DFT-PBEsol run on Be₃ZnSe₄ (space group P4̄3m), external pressure of 10 GPa (remark: without LO-TO splitting) finished: highest zone-center phonon = 624 cm⁻¹
DFT-PBEsol run on TiSnO₄ (space group I4₁/amd) (remark: without LO-TO splitting) finished: highest zone-center phonon = 882 cm⁻¹
DFT (r2SCAN) run on MgHg3S2Te2 (space group Pm) (remark: without LO-TO splitting) finished: highest zone-center phonon = 344 cm⁻¹
rVV10 run on LiSr2AgO4 (space group P4/mmm), +3% uniaxial strain along [001] (remark: without LO-TO splitting) finished: highest zone-center phonon = 550 cm⁻¹
DFT-PBEsol run on Na3ReO4 (space group I-42m) (remark: without LO-TO splitting) finished: highest zone-center phonon = 857 cm⁻¹
DFT-PBEsol run on ordered In₀.₂₅Ga₀.₇₅N (space group R3m), under +2.25% shear between [11̄00] and [112̄0] (remark: without LO-TO splitting) finished: highest zone-center phonon = 710 cm⁻¹
DFT-PBEsol run on ordered Mg₀.₅Zn₀.₅S (space group P3m1), +2% uniaxial deformation along [11̄00] (remark: without LO-TO splitting) finished: highest zone-center phonon = 364 cm⁻¹
MACE-MPA-0 (machine-learned potential) run on ordered RhZn₂Ge₀.₅Si₀.₅ (space group P6̄m2) (remark: without LO-TO splitting) finished: highest zone-center phonon = 300 cm⁻¹
hybrid DFT (HSE06) run on Be₄CdTe₅ (space group I4̄m2), -1.6% uniaxial deformation along [001] (remark: without LO-TO splitting) finished: highest zone-center phonon = 522 cm⁻¹
r2SCAN+D3(BJ) run on HgCl (dimercury dichloride) (space group I4/mmm) (remark: without LO-TO splitting) finished: highest zone-center phonon = 266 cm⁻¹; vs expt.: highest zone-centre phonon = 279 cm⁻¹ (Raman and infrared spectroscopy)
SevenNet-0 (machine-learned potential) run on BaSnSb₂O₈ (space group P3̄m1) (remark: without LO-TO splitting) finished: highest zone-center phonon = 873 cm⁻¹
PET-OMAD-S (machine-learned potential) run on chalcopyrite silver aluminum disulfide (space group I4̄2d), biaxially strained by -1.2% in the (001) plane (remark: without LO-TO splitting) finished: highest zone-center phonon = 439 cm⁻¹
DFT-PBEsol run on InPOTeSe₂ (space group P1) (remark: doubtful: two programs disagree under PBEsol; without LO-TO splitting) finished: highest zone-center phonon = 953 cm⁻¹
PET-MAD-S 1.6+D3(BJ) (machine-learned potential) run on SrBi₂O₄ (space group C2/m), uniaxially strained by +2% along [001], zero transverse strain (remark: without LO-TO splitting) finished: highest zone-center phonon = 675 cm⁻¹
PET-OMAD-S (machine-learned potential) run on MgSc₃C (space group Pm3̄m) (remark: without LO-TO splitting) finished: highest zone-center phonon = 382 cm⁻¹
DFT-PBEsol run on SnC (tin monocarbide) (space group P4₂/mnm), +1% uniaxial deformation along [001] (remark: without LO-TO splitting) finished: highest zone-center phonon = 676 cm⁻¹
DFT (r2SCAN) run on Fe5Ni (space group P4/mmm), +3% uniaxial strain along [001], other dimensions held (remark: not the ground state; without LO-TO splitting) finished: highest zone-center phonon = 263 cm⁻¹
DFT-PBEsol run on LiSnBr₃ (space group P2₁/m), under +2.25% shear between [100] and [010] (remark: without LO-TO splitting) finished: highest zone-center phonon = 334 cm⁻¹
hybrid DFT (HSE06) run on TiSe (titanium(II) selenide) (space group P6̄m2) (remark: without LO-TO splitting) finished: highest zone-center phonon = 300 cm⁻¹
DFT (r2SCAN) run on Ge₃Si₁₁ (space group R3m) (remark: without LO-TO splitting) finished: highest zone-center phonon = 504 cm⁻¹
DFT (r2SCAN) run on SrSb₃ (space group C2/m) (remark: without LO-TO splitting) finished: highest zone-center phonon = 169 cm⁻¹
DFT (r2SCAN) run on LuCuS₂ (space group P3m1) (remark: without LO-TO splitting) finished: highest zone-center phonon = 347 cm⁻¹
PET-OMAD-S (machine-learned potential) run on Y₂SiS (space group P4/mmm) (remark: without LO-TO splitting) finished: highest zone-center phonon = 304 cm⁻¹
DFT (r2SCAN) run on Bi₂O₂S (bismuth oxysulphide) (space group Pnnm), +1% uniaxial deformation along [001] (remark: without LO-TO splitting) finished: highest zone-center phonon = 544 cm⁻¹